We ran r²SCAN on orthorhombic NdNiRu (#74) and found that its bulk modulus K is 139 GPa.

Measurements on Er2Ti2O7 (Fd-3m) find a bulk modulus of 220 GPa (cubic pyrochlore, powder, high-pressure XRD equation of state). We ran r²SCAN on Er2Ti2O7 (Fd-3m) and found that its bulk modulus K is 211 GPa.

Measurements on Ta4AlC3 (P63/mmc) find a bulk modulus of 260 GPa. When Ta4AlC3 MAX phase is calculated with r²SCAN, the bulk modulus K is 248 GPa.

We ran GGA-PBEsol on Zr2AlN MAX phase and found that its bulk modulus K is 151 GPa.